First-principles data

We ran PBEsol on W2Mo [Fmmm] and found that its volume is 15.6 Å³/atom.
We ran LDA on a neutral vacancy on the Hf sublattice in a sheet of NbHfS$_{4}$ (+1% in-plane biaxial strain, 36-atom supercell) and found that its E$_{vac}$ − E$_{F}$ is 5.85 eV.
When Cd$_{2}$Zn$_{2}$Mg$_{2}$SSe$_{5}$ [P3m1] is calculated with PET-OMAD-S (machine-learned potential), the compression modulus is 54 GPa.
When the SrH$_{2}$(111) surface [Fm$\bar{3}$m] (10.2 Å thick) is calculated with PBE+D4, the surface energy γ is 0.43 J/m2.
When the half-Heusler PtMgSb(110) surface (11.2 Å thick) is calculated with LDA, the density of states within about 0.2 eV of the Fermi energy is 0.400 states/eV per atom.
We ran RPBE on Nb$_{2}$TiBa$_{3}$O$_{9}$ [P$\bar{3}$m1] and found that its density of states within about 0.4 eV of the Fermi energy is 0.242 states/eV per atom.
We ran HSE06@PBE on Zn2STe [P-4m2] and found that its calculated energy band gap is 1.84 eV. When ZnS0.5Te0.5 (alloy) is measured, the band gap is 2.36 eV.
When a neutral vacancy on the Hf sublattice (site 2 of 2) in ordered Hf$_{0.75}$Zr$_{0.25}$O$_{2}$ [I$\bar{4}$2m] (calculated in a cell of 24 atoms) is calculated with LAK, the cell spin magnetic moment is 4 μB and the highest spin moment of any atom is 0.665 μB.
When the SnPtCdLi(110) surface [F$\bar{4}$3m] (6.9 Å thick) is calculated with WC (remark: doubtful: it includes the strain energy of another functional's geometry), the surface energy γ is 0.84 J/m2.
We ran PBEsol on CdMg2ZnTe4 [Pm] and found that its hole effective mass (harmonic mean over directions) is 0.359 m_e, its Voigt–Reuss–Hill shear modulus is 13.70 GPa, its Young's modulus (Voigt–Reuss–Hill average) is 36.88 GPa, its largest normal-mode wavenumber at the simulation cell's Brillouin-zone center is 254.0 cm-1, its ΔH$_{mix}$ relative to CdZn$_{3}$Te$_{4}$ (Pm) and CdMg$_{3}$Te$_{4}$ (Pm) is 9.706 meV/atom and its Poisson's ratio (Voigt–Reuss–Hill average) is 0.346.
We ran r²SCAN on the (11-20) surface of Lu [P63/mmc] (6.9 Å film) and found that its surface energy γ is 1.21 J/m2.
We ran HSE06 on a neutral vacancy on the Ga sublattice (site 2 of 3) in AlGa$_{3}$In$_{2}$N$_{6}$ [Pm] (calculated in a cell of 24 atoms) (remark: doubtful) and found that its calculated width of the largest electronic gap close to E$_{F}$ is 0.888 eV.
When a (110) film of Cs2PtBr6 (about 8 Å thick) is calculated with HSE06, the calculated direct band gap is 2.758 eV.
When Sb substituting for Sn (next to 6 S) in Sn2S3Se [R-3m] (25% Sb) is calculated with PBEsol, the calculated electronic gap between occupied and empty levels is 0.000 eV.
When the GaAlAu(110) surface [F$\bar{4}$3m] (8.5 Å thick) is calculated with PBEsol, the avg. NN distance r$_{NN}$ is 2.605 angstrom, the slab thickness between the outermost nuclei is 6.843 angstrom and the minimum atomic pair distance r$_{min}$ is 2.565 angstrom.
We ran PBE on a neutral C interstitial defect in YLa [R3m] (calculated in a cell of 24 atoms) and found that its density of states within about 0.4 eV of the Fermi energy is 1.534 states/eV per atom.
We ran LDA on Bi replacing S in ordered InTe$_{0.25}$Se$_{0.5}$S$_{0.25}$ [P3m1] (substituted fraction x = 1/4) (remark: doubtful) and found that its cell spin magnetic moment is 0.010 μB and its highest spin moment of any atom is 0.000 μB.
When the ZB InP(110) surface (10.5 Å thick) is calculated with PBE+D3(BJ), the calculated direct band gap is 1.091 eV. In experiments on bulk InP (sphalerite, F-43m), the band gap is 1.35 eV (at Γ).
We ran PBE on MgPbSSe [R3m] and found that its hole effective mass (harmonic mean over directions) is 0.301 m_e.
We ran PET-OMat-S (machine-learned potential) on Nb$_{4}$C$_{4}$N [Cm] and found that its ΔH$_{f}$ is -0.24 eV atom⁻¹.
When ordered HfGe$_{0.5}$Si$_{1.5}$N$_{4}$ [Cm] is calculated with LDA, the hole effective mass (harmonic mean over directions) is 0.908 m_e.
When the Al$_{2}$NiCo(100) surface [Pmma] (6.1 Å thick) is calculated with PBEsol, the avg. NN distance r$_{NN}$ is 2.414 angstrom, the slab thickness between the outermost nuclei is 4.320 angstrom and the minimum atomic pair distance r$_{min}$ is 2.374 angstrom.
When the WC-type WN(11$\bar{2}$0) surface (8.6 Å thick) is calculated with PW91 (remark: doubtful: it includes the strain energy of another functional's geometry), the surface energy γ is 1.62 J/m2.
We ran PBEsol+D3 on the chalcopyrite InCuTe$_{2}$(110) surface (4.5 Å thick) and found that its calculated energy band gap is 0.98 eV. Experimentally, bulk InCuTe2 (I-42d) has a band gap of 1.0 eV.
When the ordered In$_{0.5}$Ga$_{0.5}$P$_{0.5}$Sb$_{0.5}$(11$\bar{2}$0) surface [P3m1] (8.5 Å thick) is calculated with revPBE+D3(BJ) (remark: doubtful: it includes the strain energy of another functional's geometry), the surface energy γ is 0.44 J/m2.
When SrHfO3 [Pnma] is calculated with r²SCAN, the calculated direct band gap is 4.784 eV. Experimentally, SrHfO3 (Pnma) has a band gap of 6.1 eV (film, spectroscopic ellipsometry).
When a neutral O vacancy (2-fold site) in a sheet of MgH4ZnO4 (20-atom cell) is calculated with PBE (remark: doubtful), the EA is 1.66 eV.
We ran PBE+D3(BJ) on Y$_{3}$LaGe$_{2}$I$_{4}$ [Pm] and found that its ΔH$_{f}$ is -1.45 eV atom⁻¹.
We ran r²SCAN on Pb replacing Sb in ullmannite-type PdSbS [P2$_{1}$3] (substituted fraction x = 1/8) and found that its density of states within about 0.4 eV of the Fermi energy is 0.383 states/eV per atom.
We ran SCAN on PbK$_{2}$PCl [Cmmm] (remark: doubtful: it includes the strain energy of another functional's geometry) and found that its ΔH$_{f}$ is -0.78 eV atom⁻¹.
We ran r²SCAN on a neutral vacancy on the Al sublattice (site 4 of 5) in Al$_{5}$InN$_{6}$ [Cm] (calculated in a cell of 36 atoms) and found that its cell spin magnetic moment is 3.001 μB.
When the SnAg$_{2}$BaS$_{4}$(010) surface [I222] (7.1 Å thick) is calculated with r2SCAN+rVV10, the calculated direct band gap is 2.002 eV.